## Ga₂At₃ (space group I4₁/amd, #141), +1.5% biaxial strain parallel to (110), zero out-of-plane strain
LDA results
remark: without LO-TO splitting
highest phonon wavenumber at q = 0 (without LO–TO splitting): 122 cm-1

## BeCuGe2As4 (space group I-42m)
GGA-PBEsol results
remark: without LO-TO splitting
highest phonon wavenumber at q = 0 (without LO–TO splitting): 503 cm-1

## Hf2ZrNbN4 (space group P3m1)
GGA-PBEsol results
remark: without LO-TO splitting
highest phonon wavenumber at q = 0 (without LO–TO splitting): 659 cm-1

## Ga₅N₄P (space group Imm2, #44)
r²SCAN results
remark: without LO-TO splitting
highest phonon wavenumber at q = 0 (without LO–TO splitting): 669 cm-1

## In₂Al₂As₃Bi (space group Amm2, #38)
PET-OMAD-S (machine-learned potential) results
remark: without LO-TO splitting
highest phonon wavenumber at q = 0 (without LO–TO splitting): 331 cm-1

## Ti2Ag (space group I4/mmm), +1% uniaxial strain along [100]
r²SCAN results
remark: without LO-TO splitting
highest phonon wavenumber at q = 0 (without LO–TO splitting): 296 cm-1

## CuAu-ordered GaAlN2 (space group P-4m2), at 4 GPa
GGA-PBEsol results
remark: without LO-TO splitting
highest phonon wavenumber at q = 0 (without LO–TO splitting): 703 cm-1

## Pd₅Sn (space group C2/m, #12)
r²SCAN results
remark: without LO-TO splitting
highest phonon wavenumber at q = 0 (without LO–TO splitting): 212 cm-1

## ZnGa₂O₄ spinel, uniaxially strained by -1.5% along [110]
GGA-PBEsol results
remark: without LO-TO splitting
highest phonon wavenumber at q = 0 (without LO–TO splitting): 688 cm-1
measured: unstrained ZnGa2O4 (Fd-3m): highest zone-centre phonon 706 cm⁻¹ (powder, Raman)

## AgAl₃As₂Se₂ (space group P-4m2, #115)
LDA results
remark: without LO-TO splitting
highest phonon wavenumber at q = 0 (without LO–TO splitting): 403 cm-1

## BeSe (space group P4/nmm, #129)
PET-OMAD-S+D3(BJ) (machine-learned potential) results
remark: without LO-TO splitting
highest phonon wavenumber at q = 0 (without LO–TO splitting): 621 cm-1
measured: BeSe (F-43m): highest zone-centre phonon 501 cm⁻¹ (film, Raman scattering)

## NbOClBr₂ (space group C2, #5), uniaxially strained by -2.4% along [100]
HSE06+D3(BJ) results
remark: without LO-TO splitting
highest phonon wavenumber at q = 0 (without LO–TO splitting): 703 cm-1

## NbSnS₂Se₂ (space group P-3m1, #164), +2.4% biaxial strain parallel to (0001), zero out-of-plane strain
HSE06+D3(BJ) results
remark: without LO-TO splitting
highest phonon wavenumber at q = 0 (without LO–TO splitting): 366 cm-1

## Hf2BC (space group Amm2)
r²SCAN results
remark: without LO-TO splitting
highest phonon wavenumber at q = 0 (without LO–TO splitting): 562 cm-1

## HfSTe (space group R-3m, #166)
r2SCAN+D3(BJ) results
remark: without LO-TO splitting
highest phonon wavenumber at q = 0 (without LO–TO splitting): 297 cm-1

## SiSSe (space group Ima2), +1% biaxial strain in the (010) plane
rVV10 results
remark: doubtful: it relaxed to a cell whose proportions differ from the given one's by over 8%; without LO-TO splitting
highest phonon wavenumber at q = 0 (without LO–TO splitting): 543 cm-1